Computed values

Formula, Space group, System, Theory, Result, experimental value
MgCdZn2S4, Cm, +1.6% isotropic strain within the (001) plane, r²SCAN, lattice constant a 13.27 Å; lattice constant b 3.991 Å; lattice constant c 6.766 Å; density 3.737 g/cm³; mean distance to the nearest neighbour 2.384 Å; shortest distance from Cd to its first shell of neighbours 2.527 Å, -
Ti3Mn, Immm, at a pressure of 3 GPa, r²SCAN, lattice constant a 3.028 Å; lattice constant b 4.406 Å; lattice constant c 8.899 Å; density 5.553 g/cm³; mean distance to the nearest neighbour 2.493 Å; shortest distance from Ti to its first shell of neighbours 2.433 Å, -
CaLaPd2As2, C2/m, -, r²SCAN, lattice constant a 7.475 Å; lattice constant b 4.310 Å; lattice constant c 8.144 Å; density 6.857 g/cm³; mean distance to the nearest neighbour 2.723 Å; mean distance from Ca to its 12 nearest neighbours 3.195 Å, -
PdIn2, I4/mcm, -, GGA-PBEsol, lattice constant a 6.539 Å; lattice constant c 5.625 Å; density 9.282 g/cm³; mean distance to the nearest neighbour 2.814 Å, -
WAs2, C2/m, -, r²SCAN, lattice constant a 9.073 Å; lattice constant b 3.349 Å; lattice constant c 7.715 Å; density 10.86 g/cm³; mean distance to the nearest neighbour 2.543 Å; β of the conventional cell 119.4 °, "a = 9.079, b = 3.318, c = 7.692 Å (on the paper's own axes)"
BaAg2GaSn, Imm2, -, r²SCAN, lattice constant a 4.613 Å; lattice constant b 4.768 Å; lattice constant c 11.43 Å; density 7.153 g/cm³; mean distance to the nearest neighbour 2.850 Å, -
Zn2SeTe, P-4m2, -, r²SCAN, lattice constant a 4.173 Å; lattice constant c 5.874 Å; density 5.477 g/cm³; mean distance to the nearest neighbour 2.522 Å; shortest distance from Te to its first shell of neighbours 2.614 Å; longest distance from Te to its first shell of neighbours 2.614 Å, -
Au4SnSiBi4, Pm, +0.75% isotropic strain within the (001) plane, GGA-PBEsol, lattice constant a 5.695 Å; lattice constant b 4.091 Å; lattice constant c 10.82 Å; density 11.66 g/cm³; mean distance to the nearest neighbour 2.700 Å; shortest distance from Si to its first shell of neighbours 2.401 Å, -